First-principles data

formula, space group, case, theory, result, experiment
SrRuO3, I4/mcm, -, DFT (LDA), unit cell dimension a 5.454 Å; c-axis lattice parameter 7.779 Å; ρ 6.795 g/cm³; ⟨dNN⟩ 2.062 Å; shortest O–neighbor distance in the first coordination shell 1.945 Å; maximum distance from O to its first-shell neighbors 1.964 Å, "SrRuO3 (orthorhombic perovskite, Pnma): density 6518 kg/m³"
HfF2I2, "Cmmm, #65", +1.6% [100] uniaxial strain, PBE+D3(BJ), unit cell dimension a 4.208 Å; lattice parameter b 18.00 Å; c-axis lattice parameter 4.136 Å; ρ 4.986 g/cm³; ⟨dNN⟩ 2.339 Å; shortest F–neighbor distance in the first coordination shell 2.068 Å, -
Ba2ZrHfO6, "P4/mmm, #123", -, DFT-PBEsol, unit cell dimension a 4.173 Å; c-axis lattice parameter 8.348 Å; ρ 7.314 g/cm³; ⟨dNN⟩ 2.256 Å, -
WMoRu6, P-6m2, +3% biaxial strain in the (0001) plane, DFT-PBEsol, unit cell dimension a 5.602 Å; c-axis lattice parameter 4.232 Å; ρ 12.79 g/cm³; ⟨dNN⟩ 2.659 Å; shortest W–neighbor distance in the first coordination shell 2.661 Å; maximum distance from W to its first-shell neighbors 2.801 Å, -
Al5As4Sb, "R3m, #160", +0.8% [0001] uniaxial strain, DFT-PBEsol, unit cell dimension a 4.078 Å; c-axis lattice parameter 50.51 Å; ρ 3.811 g/cm³; ⟨dNN⟩ 2.485 Å; shortest As–neighbor distance in the first coordination shell 2.468 Å; maximum distance from As to its first-shell neighbors 2.488 Å, -
orthorhombic NiGe, -, (001) in-plane biaxial strain of -1%, DFT-PBEsol, unit cell dimension a 5.245 Å; lattice parameter b 3.425 Å; c-axis lattice parameter 5.803 Å; ρ 8.368 g/cm³; ⟨dNN⟩ 2.319 Å; shortest Ge–neighbor distance in the first coordination shell 2.319 Å, "NiGe (Pnma): a = 5.4, b = 3.45, c = 5.85 Å (powder, X-ray diffraction, on the paper's own axes)"
Mg17NiZn11, Cm, -, DFT-PBE, unit cell dimension a 10.21 Å; lattice parameter b 14.47 Å; c-axis lattice parameter 8.832 Å; angle β between the conventional lattice vectors a and c 125.0 °, -
WMo6C7, Cm, +2% biaxial strain in the (100) plane, DFT-PBE, unit cell dimension a 7.513 Å; lattice parameter b 2.976 Å; c-axis lattice parameter 13.47 Å; ρ 9.309 g/cm³; ⟨dNN⟩ 2.185 Å; shortest W–neighbor distance in the first coordination shell 2.181 Å, -